Q: What does r²SCAN+D3(BJ) give for Pd2Te2IBr3 in Pm (remark: doubtful: the gap is so narrow that the bands may be inverted)?
A: The harmonic average of the effective mass of holes over crystal directions is 0.705 m_0.

Q: What does WC give for Zn3AuNi2 in P4/mmm?
A: The DOS near EF (about ±0.2 eV) is 0.413 states/eV per atom.

Q: What does MS2 give for RuSi in R-3m?
A: The DOS near EF (about ±0.4 eV) is 0.136 states/eV per atom.

Task: estimate the HSE06 hybrid DFT result for CuPt3Co2 in P4/mmm.
Answer: magnetic moment 0.9 μB per atom

Q: What does AM05 give for SnIrCa in P4/nmm (at 6 GPa)?
A: The average volume per atom is 21 Å^3/atom.

Q: What does DFT (PBEsol) give for BaSrAg2Ge6 in Amm2?
A: The average volume per atom is 22 Å^3/atom.

Q: What does r2SCAN meta-GGA give for ordered ZnSe0.5Te0.5 in R-3m?
A: The average volume per atom is 21 Å^3/atom.

Task: estimate the MACE-MPA-0 (machine-learned potential) result for AgBa2O3 in Immm (remark: without LO-TO splitting).
Answer: maximum zone-center phonon frequency (no LO-TO splitting) 442 cm^-1

Q: What does r2SCAN meta-GGA give for InCa2KCl6 in R3 (using the KCa2InBr6 cell parameters) (remark: without LO-TO splitting)?
A: The maximum zone-center phonon frequency (no LO-TO splitting) is 226 cm^-1.

Q: What does PET-MAD-S 1.6 (machine-learned potential) give for CsTl2BiF6 in R3?
A: The lowest zone-center optical phonon frequency (negative if imaginary) is 46.09 cm^-1.

Task: estimate the DFT (PBEsol) result for Zn2HgMg2Te5 in R3m.
Answer: computed Eg (direct) 0.594 eV

Task: estimate the DFT (PBEsol) result for Hg2Cd2Se3Te in P3m1 (remark: without LO-TO splitting).
Answer: maximum zone-center phonon frequency (no LO-TO splitting) 187 cm^-1

Q: What does r2SCAN meta-GGA give for Zn2Mg4S3Se3 in P3m1?
A: The K0 is 59 GPa.

Q: What does r2SCAN meta-GGA give for In2Ga3P3Bi2 in R3m (on the lattice of In2Ga3As3Bi2) (remark: without LO-TO splitting)?
A: The maximum zone-center phonon frequency (no LO-TO splitting) is 329 cm^-1.

Q: What does DFT (PBEsol) give for Au2In3Sb in P-4m2?
A: The ρλ product along [001] is 16.03 10⁻¹⁶ Ω m².

Q: What does DFT (PBEsol) give for Ti4C2SbP in P-6m2?
A: The average volume per atom is 13 Å^3/atom.

Task: estimate the DFT (PBEsol) result for RhZrAs in F-43m.
Answer: harmonic average of the effective mass of holes over crystal directions 0.366 m_0, GH 63.07 GPa, aggregate Young's modulus Y (VRH) 167.6 GPa, elastic stiffness c11 229.3 GPa and elastic stiffness c12 129.8 GPa

Task: estimate the HSE06 hybrid DFT result for MoVF6 in R-3 (+0.75% uniaxial deformation along [11-20]).
Answer: average volume per atom 14 Å^3/atom

Task: estimate the LAK result for KHBr2 in I4/mcm.
Answer: electron band mass 0.35 m_0

Task: estimate the r²SCAN+SOC result for AlTi2HfB in P4/mmm.
Answer: average volume per atom 17 Å^3/atom

Q: What does DFT (PBEsol) give for Ga3C in R-3m (using the Al3C cell parameters)?
A: The mean nearest-neighbor separation is 2.272 Å and the mean first-shell distance ⟨R⟩ for the Ga site is 2.651 Å.

Task: estimate the r²SCAN+SOC result for Rh3Zr in R-3m.
Answer: DOS near EF (about ±0.4 eV) 0.839 states/eV per atom

Task: estimate the r2SCAN meta-GGA result for Al2BAs3 in P3m1 ((0001)-plane biaxial strain: +1%).
Answer: average volume per atom 20 Å^3/atom

Q: What does HISS give for SnSi2P3 in P1?
A: The harmonic average of the effective mass of holes over crystal directions is 0.336 m_0.

Q: What does DFT (PBEsol) give for W2CaBaO8 in I-4?
A: The static dielectric constant ε0 is 12.

Q: What does LC-ωPBE give for VK3O4 in I-42m ((001)-plane biaxial strain: -2%)?
A: The computed bandgap energy is 10.6 eV.

Q: What does HSE06 hybrid DFT give for Ag2O3 in Fdd2 (biaxially strained by -3% in the (100) plane, cell otherwise fixed)?
A: The lowest zone-center optical phonon frequency (negative if imaginary) is 117.7 cm^-1.

Q: What does HSE06 hybrid DFT give for Ag2LaSi2 in Fmmm?
A: The DOS near EF (about ±0.4 eV) is 0.217 states/eV per atom.

Task: estimate the DFT (PBEsol) result for Al3CuLu2 in P3m1.
Answer: K0 81 GPa

Measurements on In3P2Sb (alloy, F-43m) find a highest zone-centre phonon of 295 cm⁻¹ (film, room-temperature Raman scattering).
Task: estimate the r2SCAN meta-GGA result for In3P2Sb in P3m1 (remark: without LO-TO splitting).
Answer: maximum zone-center phonon frequency (no LO-TO splitting) 319 cm^-1

Q: What does HSE06 hybrid DFT give for Ag3ScAs2O8 in C2/m (at 4 GPa)?
A: The a-axis length is 9.004 Å, the unit-cell edge length b is 5.685 Å, the cell length c is 7.139 Å, the density ρ is 5.888 g/cc, the mean nearest-neighbor separation is 1.824 Å and the shortest Sc nearest-neighbour distance is 2.088 Å.

Q: What does HSEsol give for Mg3AsCl3 in Pm-3m?
A: The computed bandgap energy is 3.0 eV.